Simulation summary

We ran DFT (r2SCAN) on AsBeCsO4 (Pna21, #33) and found that its rigidity modulus is 31 GPa and its modulus of elasticity is 79 GPa.

When As3Ge2PZn2 (C2, #5) is calculated with G0W0 with spin-orbit coupling, the theoretical VBM–CBM gap is 1.31 eV.

We ran DFT-PBEsol on NbCoAl (Cmcm) and found that its formation energy is -0.38 eV per atom.

When As7Cu9Mn3Nd2 (P-6, #174) is calculated with DFT (r2SCAN), the mass density is 7.65 g/cm^3, the E_hull (compound itself excluded from the hull) is 32 meV/atom and the electronic density of states at the Fermi level N(E_F) is 0.08 per eV per atom.

We ran DFT (r2SCAN) on the (210) face of RuSn (P213, #198) and found that its surface formation energy is 1.59 J/m².

When AsCdK (P4/nmm, #129) is calculated with G0W0@r2SCAN (with r2SCAN's spin-orbit coupling added), the theoretical minimum direct band gap (G0W0+SOC) is 0.94 eV and the theoretical G0W0+SOC direct–fundamental gap difference is 0.00 eV.

We ran r2SCAN+U on Fe4MgO8Zn (F-43m, #216) and found that its bulk modulus K is 179 GPa.

We ran DFT (r2SCAN) on Au3In4La (P4/mmm, #123) and found that its atomic volume is 23.8 A^3/atom.

When Ga2O4V (P4122, #91) (double counting: following, bands: pbesol, kelvin: 600) is calculated with PBEsol+DMFT at 600 K, paramagnetic, the PM-phase electronic gap within DMFT is 0.9 eV, the DMFT long-time local moment along one axis in the paramagnetic state, maximum over sites is 2.91 μB and the largest single-axis instantaneous local moment from dynamical mean-field theory is 2.99 μB.

When S2TlY (R-3m, #166) is calculated with hybrid DFT (HSE06), the theoretical smallest direct band-gap energy E_g,dir is 3.27 eV, the theoretical fundamental gap including spin–orbit effects is 1.93 eV, the mass density is 5.65 g/cm^3 and the E_hull (compound itself excluded from the hull) is -27 meV/atom.

Experiment gives Sb2Te3 (R-3m) a volume of 31.24 Å³/atom (diffraction). When diantimony tritelluride (Pnma, #62) is calculated with r2SCAN+rVV10, the atomic volume is 33.7 A^3/atom.

When ScTi4N5 (Immm) is calculated with DFT (r2SCAN), the rigidity modulus is 193.8 GPa and the modulus of elasticity is 472 GPa.

We ran DFT (r2SCAN) on Al2B2CoMn2 (Cmmm, #65) and found that its formation energy is -0.44 eV per atom.

When O6Ti2Zr (P1, #1) is calculated with r2SCAN+U, the formation energy is -3.45 eV per atom.

We ran a photovoltaic cell's simulation (drift-diffusion, with HSE06's gap and AMSET on r2SCAN's bands) on HgLiRbS2 (I-4m2, #119) and found that its laser power converter efficiency at a wavelength of 450 nm is 49.5 %, its J–V curve fill factor at a laser wavelength of 450 nm is 87 %, its I_sc per watt of incident laser power at 450 nm is 347 mA/W and its open-circuit voltage under 450 nm laser illumination is 1.64 V.

When Sc2Ti3Si4 (P21/c) is calculated with DFT (r2SCAN), the rigidity modulus is 91 GPa and the modulus of elasticity is 221 GPa.

We ran r2SCAN, Reuss's bound at 300 K on ferric antimonate (I41md, #109) and found that its bulk modulus in the Reuss approximation at room temperature from the r2SCAN meta-GGA is 194.7 GPa.

When LaPu2O6 (Immm) is calculated with DFT (r2SCAN), the net magnetic moment μ is 0.00 μ_B/atom.

We ran DFT (r2SCAN) on infinite-layer SrFeO2 (P4/mmm) and found that its theoretical smallest direct band-gap energy E_g,dir is 1.07 eV.

When As4SiSnZn2 (I-4, #82) is calculated with DFT (r2SCAN), the bulk modulus K is 69 GPa.

We ran r2SCAN+rVV10 on the (20-21) face of H3NO6Sr2 (P-62m, #189) (remark: may be polar) and found that its surface formation energy is 0.73 J/m².

We ran r2SCAN+rVV10 on barium sulfhydrate (P-3m1, #164) and found that its formation energy is -1.06 eV per atom.

When BaO6Te2 (Cmcm, #63) is calculated with r2SCAN+U, the rigidity modulus is 38 GPa and the modulus of elasticity is 100 GPa.

We ran r2SCAN+rVV10 on AgRbTe (P63/mmc, #194) and found that its atomic volume is 33.4 A^3/atom.